{"compound": "Ba3TaRu2O9", "space_group": "P4/mmm", "method": "DFT-r2SCAN", "remark": "not the ground state", "E_f [eV per atom]": -2.5}
{"compound": "Pb3V2O7", "space_group": "Ccce, no. 68", "method": "PBE+U", "E_f [eV per atom]": -2.0}
{"compound": "In3GaAl2Sb6", "space_group": "Cm, no. 8", "system": "+2.4% strain along [100], no Poisson relaxation", "method": "DFT-PBEsol", "ΔE vs. the undeformed cell [meV per atom]": 4.637, "applied uniaxial stress (σ > 0 for tension) [GPa]": 1.946}
{"compound": "Al2SeS", "system": "sheet, +1% in-plane biaxial strain", "method": "DFT-r2SCAN", "calculated smallest valence-to-conduction band gap at the same k-point [eV]": 2.992}
{"compound": "In3Ga2AlAs6", "space_group": "P3m1, no. 156", "method": "DFT-r2SCAN", "remark": "without LO-TO splitting", "highest phonon wavenumber at q = 0 (without LO–TO splitting) [1/cm]": 360}
{"compound": "LuInGa2O6", "space_group": "R3", "system": "-0.8% biaxial strain in the (0001) plane", "method": "DFT-PBEsol", "remark": "doubtful", "orientationally averaged effective hole mass (harmonic average) [m₀]": 2.463}
{"compound": "ThIrIn", "space_group": "P-62m, no. 189", "method": "LAK", "remark": "doubtful: it includes the strain energy of another functional's geometry", "E_f [eV per atom]": -0.9}
{"compound": "alpha-Ga2O3", "system": "[0001]–[1-100] shear strain: +4.5%", "method": "DFT-PBEsol", "ΔE vs. the undeformed cell [meV per atom]": 4.921, "shearing stress (τ) [GPa]": 3.555}
{"compound": "BAlAsSb", "space_group": "Pmm2, no. 25", "method": "DFT-PBEsol", "remark": "doubtful", "DOS within ~0.2 eV of E_F [states/eV per atom]": 0.073}
{"compound": "WO2Cl", "space_group": "P4/mmm, no. 123", "system": "+1.6% (001) biaxial strain", "method": "DFT-r2SCAN", "Fermi velocity averaged over the Fermi surface [10⁵ m/s]": 6.607}
{"compound": "Sn2CGe", "space_group": "Pmm2, no. 25", "system": "P = 1.5 GPa", "method": "DFT-PBEsol", "lattice parameter a [Å]": 3.229, "unit cell dimension b [Å]": 4.293, "length of lattice vector c [Å]": 5.987, "ρ_calc [g cm⁻³]": 6.445, "average nearest-neighbour interatomic distance [Å]": 2.220, "shortest C nearest-neighbour distance [Å]": 1.971}
{"compound": "MgZnF4", "space_group": "Cmmm, no. 65", "system": "[010]–[001] shear strain: +4.5%", "method": "DFT (LDA)", "calculated VBM–CBM gap [eV]": 5.1}
{"compound": "PbZrO3", "space_group": "Amm2, no. 38", "method": "DFT (LDA)", "calculated smallest valence-to-conduction band gap at the same k-point [eV]": 2.722}
{"compound": "rhombohedral Bi", "space_group": "R-3m, no. 166", "method": "PW91", "atomic volume [A^3/atom]": 37, "experiment": "volume 35.38 Å³/atom (diffraction)"}
{"compound": "Ti3Co2NiSi3", "space_group": "Amm2, no. 38", "system": "uniaxially strained by -3% along [100]", "method": "DFT-PBEsol", "lattice parameter a [Å]": 3.558, "unit cell dimension b [Å]": 10.45, "length of lattice vector c [Å]": 6.074, "ρ_calc [g cm⁻³]": 5.951, "average nearest-neighbour interatomic distance [Å]": 2.389, "shortest Ti nearest-neighbour distance [Å]": 2.527}
{"compound": "HfNbCN", "space_group": "R3m", "system": "-1.5% uniaxial strain along [1-100]", "method": "CHGNet 0.3.0 (machine-learned potential)", "ΔE vs. the undeformed cell [meV per atom]": 1.330, "applied uniaxial stress (σ > 0 for tension) [GPa]": -2.577}
{"compound": "Pb2FeNbO6", "space_group": "Fm-3m, no. 225", "system": "without spin polarization", "method": "DFT-PBEsol", "atomic volume [A^3/atom]": 12}
{"compound": "HfSnS4", "space_group": "Imma, no. 74", "method": "DFT-PBE", "remark": "without LO-TO splitting", "highest phonon wavenumber at q = 0 (without LO–TO splitting) [1/cm]": 321}
{"compound": "Ge5Si3", "space_group": "P3m1, no. 156", "system": "uniaxially strained by +0.8% along [1-100]", "method": "Tersoff (force field)", "ΔE vs. the undeformed cell [meV per atom]": 0.623, "applied uniaxial stress (σ > 0 for tension) [GPa]": 1.154}
{"compound": "AgCuS", "space_group": "Pnma, no. 62", "system": "uniaxially strained by +1.5% along [010]", "method": "DFT-PBE", "longest center-to-vertex distance in the Cu coordination polyhedron [Å]": 2.345, "mean transverse strain ε_trans [%]": -0.517}
{"compound": "GeSi2O6", "space_group": "C2, no. 5", "method": "DFT-HSE06", "calculated smallest valence-to-conduction band gap at the same k-point [eV]": 6.976}
{"compound": "Sn2PbSi", "space_group": "R3m, no. 160", "method": "DFT-r2SCAN", "E_f [eV per atom]": 0.2}
{"compound": "NbMo3N4", "space_group": "P-6m2, no. 187", "system": "+0.5% (0001) biaxial strain", "method": "PET-OMat-S (machine-learned potential)", "ΔE vs. the undeformed cell [meV per atom]": 0.944, "⟨σ_∥⟩ (tension positive) [GPa]": 2.898}
{"compound": "rock salt AgCl", "space_group": "Fm-3m, no. 225", "system": "+3% (110) biaxial strain", "method": "DFT-PBEsol", "static dielectric constant κ": 15, "experiment": "unstrained AgCl (cerargyrite, Fm-3m): static permittivity 12.3"}
{"compound": "rock salt EuTe", "space_group": "Fm-3m, no. 225", "method": "DFT-r2SCAN", "remark": "doubtful", "DOS within ~0.2 eV of E_F [states/eV per atom]": 0.428, "spin polarization P close to the Fermi level [%]": 92.26}
{"compound": "hexagonal Laves phase HfFe2", "system": "P = 5 GPa", "method": "DFT-PBE", "calculated VBM–CBM gap [eV]": 0.0}
{"compound": "ZnO", "method": "DFT-PBE", "atomic volume [A^3/atom]": 12, "experiment": "volume 11.90 Å³/atom (298 K, diffraction)"}
{"compound": "TiV2NbO8", "space_group": "Cmmm", "system": "-1.5% biaxial strain in the (001) plane, other dimensions held", "method": "DFT-PBEsol", "calculated VBM–CBM gap [eV]": 0.0}
{"compound": "GeSc2Se2Te2", "space_group": "I-4m2, no. 119", "system": "-1.2% (001) biaxial strain", "method": "WC", "remark": "doubtful: the gap is so narrow that the bands may be crossed or inverted", "calculated VBM–CBM gap [eV]": 0.1}
{"compound": "Ba4CaZr5O15", "space_group": "Cmmm", "system": "+1% uniaxial strain along [001]", "method": "DFT-PBE", "longest center-to-vertex distance in the Ba coordination polyhedron [Å]": 3.096, "mean transverse strain ε_trans [%]": -0.205}
{"compound": "8H-ZnS", "system": "P = 4 GPa", "method": "Stillinger-Weber (force field)", "atomic volume [A^3/atom]": 19, "experiment": "ZnS (8-layer polytype, P63mc) at ambient pressure: volume 19.71 Å³/atom (diffraction)"}
{"compound": "WSSe", "space_group": "P-3m1, no. 164", "method": "DFT (LDA)", "remark": "doubtful: it includes the strain energy of another functional's geometry", "E_f [eV per atom]": -0.8}